{"formula": "MgMnSi", "sg": "P4/nmm", "xc": "r²SCAN", "maximum local moment m_max [Bohr magnetons]": 3.92, "magnetic polarization J [T]": 0.00, "magnitude of the spin polarization at the Fermi level [%]": 0.0, "energetic preference for ferromagnetism over the lowest-lying alternative ordering [meV per magnetic atom]": -270}
{"formula": "hexagonal Laves phase Mn2Zr", "xc": "GGA-PBE", "maximum local moment m_max [Bohr magnetons]": 1.26, "magnetic polarization J [T]": 0.34, "magnitude of the spin polarization at the Fermi level [%]": 41, "energetic preference for ferromagnetism over the lowest-lying alternative ordering [meV per magnetic atom]": 7}
{"formula": "CoKS2", "sg": "P21/c, monoclinic", "xc": "r²SCAN", "maximum local moment m_max [Bohr magnetons]": 2.11, "magnetic polarization J [T]": 0.00, "magnitude of the spin polarization at the Fermi level [%]": 0.0, "energetic preference for ferromagnetism over the lowest-lying alternative ordering [meV per magnetic atom]": -185}
{"formula": "CrVO4", "sg": "Pnc2", "xc": "r²SCAN", "maximum local moment m_max [Bohr magnetons]": 2.30, "magnetic polarization J [T]": 0.60, "energetic preference for ferromagnetism over the lowest-lying alternative ordering [meV per magnetic atom]": 13, "expt.": "CrVO4 (CrVO4 type, Cmcm): ordered moment 2.1 μB (for Cr, neutron diffraction)"}
{"formula": "NaO4V2", "sg": "C2/m, monoclinic", "xc": "r²SCAN", "remark": "the magnetic order is undecided", "maximum local moment m_max [Bohr magnetons]": 1.14, "magnetic polarization J [T]": 0.43, "magnitude of the spin polarization at the Fermi level [%]": 100, "energetic preference for ferromagnetism over the lowest-lying alternative ordering [meV per magnetic atom]": 0.0}
{"formula": "B8Fe3Nb7", "sg": "P6/mmm, hexagonal", "xc": "GGA-PBE", "maximum local moment m_max [Bohr magnetons]": 1.80, "magnitude of the spin polarization at the Fermi level [%]": 6}
{"formula": "N2NiRa2", "sg": "I4/mmm, tetragonal", "xc": "r²SCAN", "maximum local moment m_max [Bohr magnetons]": 1.03, "magnetic polarization J [T]": 0.00}
{"formula": "BaFe2O6", "sg": "P-31m, trigonal", "xc": "r2SCAN+U", "maximum local moment m_max [Bohr magnetons]": 2.66, "magnetic polarization J [T]": 0.00, "energetic preference for ferromagnetism over the lowest-lying alternative ordering [meV per magnetic atom]": -104}
{"formula": "Cu2F10Mn3", "sg": "P1, triclinic", "xc": "r2SCAN+U", "maximum local moment m_max [Bohr magnetons]": 4.19, "magnetic polarization J [T]": 0.82, "energetic preference for ferromagnetism over the lowest-lying alternative ordering [meV per magnetic atom]": -46}
{"formula": "spinel CdCr2S4", "sg": "Fd-3m", "xc": "r2SCAN+rVV10", "maximum local moment m_max [Bohr magnetons]": 2.79, "magnetic polarization J [T]": 0.52, "expt.": "ordered moment 3 μB (normal cubic spinel, single crystal, for Cr, 2 K, SQUID magnetometry), net moment 0.857 μB/atom (at 2 K, by SQUID magnetometry, on a single crystal)"}
{"formula": "GdLaPd6", "sg": "Fm-3m, cubic", "xc": "r²SCAN", "remark": "the magnetic order is undecided", "maximum local moment m_max [Bohr magnetons]": 7.03, "magnetic polarization J [T]": 0.00, "magnitude of the spin polarization at the Fermi level [%]": 0.0, "energetic preference for ferromagnetism over the lowest-lying alternative ordering [meV per magnetic atom]": -2}
{"formula": "Ca4CoO5", "sg": "R-3m, rhombohedral", "xc": "r2SCAN+U+rVV10", "remark": "the magnetic order is undecided", "maximum local moment m_max [Bohr magnetons]": 2.65, "energetic preference for ferromagnetism over the lowest-lying alternative ordering [meV per magnetic atom]": 0.0}
{"formula": "AuFe2KTe4", "sg": "P2, monoclinic", "xc": "r2SCAN+rVV10", "maximum local moment m_max [Bohr magnetons]": 3.32, "magnetic polarization J [T]": 0.00, "energetic preference for ferromagnetism over the lowest-lying alternative ordering [meV per magnetic atom]": -222}
{"formula": "AlCo3Sc2", "sg": "P63/mmc, hexagonal", "xc": "r²SCAN", "maximum local moment m_max [Bohr magnetons]": 1.63, "magnetic polarization J [T]": 0.49, "magnitude of the spin polarization at the Fermi level [%]": 48, "energetic preference for ferromagnetism over the lowest-lying alternative ordering [meV per magnetic atom]": 6.3}
{"formula": "FeLa3Sb6", "sg": "C2/m, monoclinic", "xc": "r²SCAN", "maximum local moment m_max [Bohr magnetons]": 2.90, "magnetic polarization J [T]": 0.00, "magnitude of the spin polarization at the Fermi level [%]": 0.0, "energetic preference for ferromagnetism over the lowest-lying alternative ordering [meV per magnetic atom]": -80}
{"formula": "F6NiTl2V", "sg": "I4/mmm, tetragonal", "xc": "GGA-PBE", "maximum local moment m_max [Bohr magnetons]": 1.82, "magnetic polarization J [T]": 0.00, "magnitude of the spin polarization at the Fermi level [%]": 0.0, "energetic preference for ferromagnetism over the lowest-lying alternative ordering [meV per magnetic atom]": -2}